DFT results

crystal; space group; system; functional; remark; result; measured
GaBr2I; No. 194; -; HSE06; doubtful: it relaxed to a cell whose proportions differ from the given one's by over 8%; "computed Eg^dir 2.388 eV; harmonic average of the effective mass of holes over crystal directions 1.172 m₀"; -
scheelite-type YVO4; -; -; AM05; -; computed Eg^dir 2.748 eV; YVO4 (I41/amd): optical gap 4.0 eV (approximate absorption edge)
BaSeO4; No. 141; -; PBEsol; -; computed Eg^dir 3.858 eV; -
NaAl2S3I; No. 8; -; RS-DDH; -; computed Eg^dir 4.371 eV; -
ScAl3O6; No. 187; -; HSE12; -; computed Eg^dir 5.511 eV; -
Ra2LaPO6; Fm-3m; -; PBEsol; -; computed Eg^dir 4.461 eV; -
Rb2CaCl4; I4/mmm; -; B3LYP; -; computed Eg^dir 6.593 eV; -
Cs3TaO2S2; Imm2; at 1 GPa; WC; -; computed Eg^dir 3.240 eV; -
CsKRb2Mg4Bi4; I4mm; on the lattice of CsKRb2Mg4Sb4; HSE06; -; computed Eg^dir 1.108 eV; -
YInAl2N4; I-4; -; PBEsol; -; computed Eg^dir 2.171 eV; -
YInSc2Ga2N6; Cm; -; r2SCAN; -; computed Eg^dir 2.158 eV; -
Li2MgZnSb2; No. 115; -; BEEF-vdW; -; computed Eg^dir 0.739 eV; -
ordered Sr0.8Ba0.2O; No. 139; -; HSE06; -; computed Eg^dir 3.697 eV; -
cinnabar-type HgTe; -; [11-20], [0001] shear strain component = +3.6%; r²SCAN0; -; computed Eg^dir 2.178 eV; unstrained HgTe (F-43m): band gap 0 eV (a semimetal, at an unstated temperature)
Li5TlO4; No. 10; -; GW (G0W0 from r²SCAN); -; computed Eg^dir 3.994 eV; -
CdO; Fm-3m; -1.6% biaxial strain in the (001) plane; HSE06; -; "computed Eg^dir 2.297 eV; strain energy Es 4.570 meV per atom; average in-plane stress (tensile positive) -3.653 GPa"; CdO (Fm-3m): smallest direct gap 2.29 eV (polycrystal, optical, degenerate n-type, annealed at 1000 C, Burstein shifted, photocurrent spectroscopy)